DFT results

## CeIr₅ (P6/mmm, #191)
DFT-r2SCAN results
V/N: 17.3 Å³/atom
experiment: volume 17.43 Å³/atom (diffraction)

## ordered W₀.₂₅Mo₀.₇₅Te₂ (P6̄m2, #187)
rVV10 results
length of lattice vector a: 3.604 Å
c-axis lattice parameter: 28.52 Å
density: 7.724 g cm⁻³
nearest-neighbor distance averaged over all atoms: 2.771 Å

## β-Ge₃N₄ (P6₃/m, #176), initialized in the P63 phase
PET-MAD-S 1.6 (machine-learned potential) results
V/N: 12.3 Å³/atom

## CoAu₂Ag (C2/m, #12), ε = +1.6% along [100], all other strain components zero
EAM (force field) results
strain energy: 2.817 meV atom⁻¹
uniaxial stress (tension positive): 3.557 GPa

## SnWO₅ (Amm2, #38)
rVV10 results
remark: doubtful: the gap is so narrow that the bands may be crossed or inverted
calculated band-gap energy: 0.02 eV

## ordered Hf₀.₇₅Zr₀.₂₅O₂ (Amm2, #38), ε = -2.4% along [010], all other strain components zero
DFT-PBE results
electron band mass: 0.93 m₀

## Zr3CN2 (Immm), +2.4% shear strain between [001] and [010]
DFT-r2SCAN results
nearest-neighbor distance averaged over all atoms: 2.304 Å
d_min(N–first shell): 2.308 Å
d_max from N to its first coordination shell: 2.344 Å

## Pb₂TiMnO₆ (P4/mmm, #123)
DFT-PBE results
electronic density of states near the Fermi level (within about 0.2 eV): 0.146 states/eV per atom
spin polarization around the Fermi energy: 93.23 %
maximum atom-resolved spin moment: 2.698 μ_B